Simulation summary

* Rh₄Co₅Ni [P6̄m2], +1% uniaxial deformation along [112̄0]: PET-OMat-S (machine-learned potential) V/N 12.4 A^3/atom
* MoRh3Al2 [P4/mmm], -0.75% uniaxial strain along [001]: DFT-PBEsol V/N 13.5 A^3/atom
* CsLi3Ta4Se12 [Im-3]: DFT-r2SCAN V/N 22.9 A^3/atom
* Ca2CoAu3 [C2/m]: DFT-r2SCAN V/N 20.2 A^3/atom
* TaRuCoAl [Pmmm]: PET-OMat-S (machine-learned potential) V/N 14.1 A^3/atom
* TiCr2RuC2 [P63/mmc]: DFT-PBEsol V/N 10.2 A^3/atom
* Sn₂GeSi [R3̄m], +2.4% biaxial strain parallel to (112̄0): DFT-PBEsol V/N 28.6 A^3/atom
* Cd₂SeTe [P4/nmm]: rev-vdW-DF2 V/N 25.5 A^3/atom
* MgMnPd₆ [I4mm]: DFT-r2SCAN V/N 15.1 A^3/atom
* half-Heusler TiCoSb [F4̄3m]: DFT-PBEsol V/N 16.4 A^3/atom
* cotunnite (PbCl2) [Pnma]: DFT-HSE06 V/N 27.6 A^3/atom; vs expt.: volume 25.91 Å³/atom (diffraction)
* dhcp Al, +1.5% biaxial strain parallel to (0001): DFT-PBEsol V/N 16.5 A^3/atom; vs expt.: unstrained Al (Fm-3m): volume 16.60 Å³/atom (diffraction)
* Na₂ScCoO₄ [P2/m]: DFT-PBEsol V/N 10.4 A^3/atom
* HfCoGe [Pnma], +0.5% uniaxial deformation along [010]: DFT-PBEsol V/N 14.8 A^3/atom
* Cd₅S₂Se₂Te [P1], Cm ordering, 58% unlike pairs: DFT-r2SCAN V/N 23.0 A^3/atom
* Hf₂ZrTi₃Sn₃ [Amm2]: BEEF-vdW V/N 20.8 A^3/atom
* CBrAs [R3m], -0.5% biaxial strain parallel to (0001): HSE06+D3 V/N 33.5 A^3/atom
* Ca₃SnO₅ [I4/mcm]: DFT-PBEsol V/N 13.7 A^3/atom
* TaW₄Cr₄ [I4/mmm], +2% biaxial strain parallel to (001): HSEsol V/N 14.2 A^3/atom
* InCuSb [F4̄3m]: WC V/N 21.7 A^3/atom
* In₆Te₂Se₃S [P3m1]: HSE06+D3(BJ) V/N 29.4 A^3/atom
* Eu₆FeCoC₈ [P1̄]: PET-OMat-S (machine-learned potential) V/N 16.5 A^3/atom
* Ru₃Rh₂Co₇ [P3m1]: DFT-r2SCAN V/N 12.2 A^3/atom
* BaCaSnBiO₆ [F4̄3m], at 6 GPa: DFT-PBEsol V/N 14.3 A^3/atom